{"formula": "B3N2P", "sg": "Imm2", "xc": "PET-OMAD-S (machine-learned potential)", "bulk modulus [GPa]": 265}
{"formula": "SbI3", "sg": "P-31m", "xc": "LDA", "bulk modulus [GPa]": 13}
{"formula": "BAlP2", "sg": "P-4m2", "xc": "PBE", "bulk modulus [GPa]": 110}
{"formula": "bcc Fe", "sg": "Im-3m", "xc": "PBE", "bulk modulus [GPa]": 187, "experimental value": "bulk modulus 167 GPa (α (bcc), 300 K)"}
{"formula": "cubic CaTiO3", "sg": "Pm-3m", "xc": "r2SCAN+rVV10", "bulk modulus [GPa]": 199, "experimental value": "CaTiO3 (Pnma): bulk modulus 171 GPa (high-pressure diffraction)"}
{"formula": "rock-salt YS", "xc": "LDA", "bulk modulus [GPa]": 114, "experimental value": "bulk modulus 96.9 GPa (single crystal, sound velocity at 30 MHz)"}
{"formula": "LuGdTe2", "sg": "R-3m", "xc": "PET-OMat-S (machine-learned potential)", "bulk modulus [GPa]": 58}
{"formula": "NaVO2S", "sg": "P4/mmm", "xc": "PET-OMat-S (machine-learned potential)", "bulk modulus [GPa]": 117}
{"formula": "GeScSb3S7", "sg": "P3m1", "xc": "rVV10", "bulk modulus [GPa]": 41}
{"formula": "CdHgCl4", "sg": "C2/m", "xc": "BLYP+D3", "bulk modulus [GPa]": 38}
{"formula": "ScInN2", "sg": "C2/m", "xc": "PET-MAD-S 1.6 (machine-learned potential)", "bulk modulus [GPa]": 194}
{"formula": "PbSi5C3Ge3", "sg": "P3m1", "xc": "PET-OMAD-S (machine-learned potential)", "bulk modulus [GPa]": 100}
{"formula": "TiMoN2", "sg": "P-6m2", "xc": "PET-OMat-S (machine-learned potential)", "bulk modulus [GPa]": 298}
{"formula": "KSnP", "sg": "P63mc", "xc": "PBEsol", "bulk modulus [GPa]": 31}
{"formula": "Hg2SeTe", "sg": "P2", "xc": "PBEsol", "bulk modulus [GPa]": 32}
{"formula": "L12 YAl3", "xc": "LDA", "bulk modulus [GPa]": 84}
{"formula": "SnZnSe2", "sg": "I4/mcm", "xc": "PET-OMAD-S (machine-learned potential)", "remark": "doubtful", "bulk modulus [GPa]": 64}
{"formula": "YSc2In2N5", "sg": "Amm2", "xc": "PET-OMAD-S (machine-learned potential)", "bulk modulus [GPa]": 177}
{"formula": "SrAlSnH", "sg": "P3m1", "xc": "PET-OMAD-S (machine-learned potential)", "bulk modulus [GPa]": 42}
{"formula": "ZrPN3", "sg": "Amm2", "xc": "PBEsol", "bulk modulus [GPa]": 170}
{"formula": "SnSi3O8", "sg": "C2", "xc": "rigid-ion Morse (force field)", "bulk modulus [GPa]": 10}
{"formula": "La2Mn3Ir3Ge4", "sg": "P2/m", "xc": "MACE-MPA-0 (machine-learned potential)", "bulk modulus [GPa]": 112}
{"formula": "WNiCuAl", "sg": "P4mm", "xc": "PET-OMat-S (machine-learned potential)", "bulk modulus [GPa]": 184}
{"formula": "Cd2SnSiO6", "sg": "Fm-3m", "xc": "MACE-MPA-0 (machine-learned potential)", "bulk modulus [GPa]": 188}